Calculations on SbBP2 (P3m1, trigonal) with optB88-vdW yield a volume per atom of 19.2 Å3/atom. Calculations on YZn4Ag (F-43m, cubic) with PBEsol yield a volume per atom of 16.6 Å3/atom. With SG4, we obtain for HfCu2 (P6/mmm) (+0.75% biaxial strain in the (0001) plane) a volume per atom of 14.6 Å3/atom. With r²SCAN+rVV10, we obtain for MnPd3O6 (Cmmm) a volume per atom of 11.0 Å3/atom. In experiments on P2Se5 (P21/c), the volume is 26.97 Å³/atom (295 K, diffraction). Calculations on phosphorus pentaselenide (Fdd2, orthorhombic) with r²SCAN yield a volume per atom of 34.7 Å3/atom. With HSE06, we obtain for CaMg2La (Immm, orthorhombic) a volume per atom of 31.6 Å3/atom. Calculations on Nb4CuGa (I422, tetragonal) with r²SCAN yield a volume per atom of 16.5 Å3/atom. Calculations on HgHfO3 (R-3c, rhombohedral) with PBEsol yield a volume per atom of 12.9 Å3/atom. Calculations on TiZrSnS6 (Cm) (-0.8% biaxial strain in the (001) plane) with HSE06+D3(BJ) yield a volume per atom of 20.4 Å3/atom. Calculations on La2ZrTaGe2 (Immm, orthorhombic) with optB88-vdW yield a volume per atom of 24.4 Å3/atom. With PBEsol, we obtain for Ba2SrIn2AsP3 (Cm, monoclinic) a volume per atom of 27.6 Å3/atom. With HISS, we obtain for AgAuS2 (C2/m) a volume per atom of 22.3 Å3/atom. Calculations on Zr2TiHfO8 (Imm2, orthorhombic) with HSE06 yield a volume per atom of 12.0 Å3/atom. Calculations on ScAg5Si (P4/mmm) with MS-PBEl yield a volume per atom of 18.3 Å3/atom. With r²SCAN, we obtain for CaTaNO2 (I4/mcm, tetragonal) a volume per atom of 12.1 Å3/atom. Calculations on Zn4SeSPo2 (I-4, tetragonal) (+1% uniaxial strain along [110]) with r²SCAN yield a volume per atom of 26.0 Å3/atom.